Calculated properties

orthorhombic WMoGeSi₃ (Amm2, no. 38) by PBEsol → mean atomic volume 13.7 Å³/atom
rhombohedral IrCo (R3̄m, no. 166) by PBE → mean atomic volume 12.9 Å³/atom
Ta₂PbS₆, 2D form by PBEsol → DOS near E_F (about ±0.2 eV) 0.304 states/eV per atom
hexagonal ZnTe (P6₃mc, no. 186), 6 GPa by PBEsol → theoretical lowest direct bandgap 1.721 eV; vs measured: ZnTe (F-43m) at ambient pressure: band gap 2.26 eV
GeSi2O6 (C222) by HSEsol → theoretical E_gap 6.34 eV
PbTiO2Se (P4mm) by SevenNet-l3i5 (machine-learned potential) → C11 147.8 GPa, C12 79.66 GPa, C13 56.21 GPa, C33 85.24 GPa, C44 -68.24 GPa
cubic perovskite LiWO₃ (Pm3̄m, no. 221) by PBEsol (remark: without LO-TO splitting) → top zone-centre optical mode 713 cm-1
NaCl-type GaN by LDA → relative energy vs. the wurtzite polymorph 439.1 meV/atom
tetragonal Cu₂RhCoAl₄ (P4/mmm, no. 123) by PBE → total magnetic moment per atom 0.07 Bohr magnetons per atom
tetragonal ZrTiO₄ (I4̄m2, no. 119) by HSE06 → theoretical lowest direct bandgap 4.155 eV; vs measured: ZrTiO4 (alloy, Pbcn): band gap 3.65 eV (diffuse reflectance at room temperature)
trigonal Sn₇Si₅ (P3m1, no. 156), 1.5 GPa by PBEsol → relative change in volume ΔV/V_0 -2.587 %
tetragonal CdLiBi (P4/nmm, no. 129), at the lattice parameters of MgLiBi by r²SCAN → theoretical E_gap 0.00 eV
trigonal ScGaTe₃ (P3m1, no. 156) by r²SCAN+SOC (remark: doubtful: it includes the strain energy of another functional's geometry) → enthalpy of formation -0.61 eV per atom
In2S3 (R-3m), -1.5% biaxial strain in the (0001) plane by PBE+D3(BJ) (remark: without LO-TO splitting) → top zone-centre optical mode 298 cm-1; vs measured: unstrained In2S3 (beta, I41/amd): highest zone-centre phonon 368 cm⁻¹ (300 K, Raman)
monoclinic Pt₃NiGeSi₃ (Pm, no. 6), uniaxial strain ∥ [100]: +2% by MACE-MPA-0 (machine-learned potential) → mean atomic volume 14.9 Å³/atom
trigonal PbOsPAs (P3m1, no. 156) by PBEsol → enthalpy of formation 0.26 eV per atom
monoclinic W₂V₂S₃Se₅ (Pm, no. 6), at the lattice parameters of W₂Mo₂S₃Se₅ by PBE+D3(BJ) → average nearest-neighbour interatomic distance 2.414 angstrom, average of the 6 shortest interatomic distances from the V site 2.441 angstrom
tetragonal Mn₃Zn (I4/mmm, no. 139) by PBEsol → average nearest-neighbour interatomic distance 2.540 angstrom, cell length a 3.665 angstrom, lattice parameter c 7.037 angstrom, average of the 12 shortest interatomic distances from the Zn site 2.557 angstrom
monoclinic YInGaN₃ (C2/m, no. 12) by PET-OMat-S (machine-learned potential) → enthalpy of formation -0.44 eV per atom
cubic perovskite CaHfO₃ (Pm3̄m, no. 221), 2 GPa by WC → theoretical E_gap 3.55 eV
monoclinic TiNb₂Mo₅ (Cm, no. 8), biaxial ε_∥ = -2.4%, (001) plane by PBE → mean atomic volume 15.9 Å³/atom
Cd2HgS2Se (Imm2) by Stillinger-Weber (force field) → K_0 59 GPa
trigonal PbZnSeTe (P3m1, no. 156) by PBEsol → theoretical E_gap 0.44 eV
tetragonal SnSi₄C₅ (I4̄m2, no. 119) by PBE0 → theoretical lowest direct bandgap 2.790 eV
hexagonal Mn₂STe (P6̄m2, no. 187), [112̄0], [0001] shear strain component = +3.6% by PBE → theoretical E_gap 0.00 eV
rhombohedral Li₇SbO₆ (R3, no. 146), [11̄00], [112̄0] shear strain component = +1.2% by PBEsol → CBM effective mass 0.65 m0
monoclinic Ga₅AlAs₆ (Cm, no. 8), uniaxial strain ∥ [001]: -0.8% by SevenNet-0 (machine-learned potential) → E(ε) − E(0) 0.354 meV/atom, σ_uniaxial (tensile > 0) -0.597 GPa
Ga6SeS5 (Cm), +3% biaxial strain in the (100) plane by PBE+D3(BJ) → theoretical lowest direct bandgap 1.077 eV
monoclinic AgInSb₂ (C2/m, no. 12) by PBE → average of the 12 shortest interatomic distances from the Sb site 3.357 angstrom
trigonal In₄Te₂SeS (P3m1, no. 156), biaxial ε_∥ = +1.5%, (0001) plane by PBE+D3(BJ) → E(ε) − E(0) 2.270 meV/atom, average in-plane stress (tensile positive) 0.903 GPa
trigonal Al₂SeS (P3̄m1, no. 164) by CHGNet 0.3.0+D3(BJ) (machine-learned potential) → Voigt–Reuss–Hill shear modulus 16.79 GPa, VRH-averaged elastic modulus E 45.66 GPa, C11 92.73 GPa, C12 54.00 GPa, C13 28.33 GPa, C33 86.51 GPa
tetragonal PrFe₉Si₄ (I4/mcm, no. 140) by PBE (remark: 4f levels left out) → theoretical band gap on the k-point mesh, which may exceed the true gap (0 if below 0.1 eV) 0.00 eV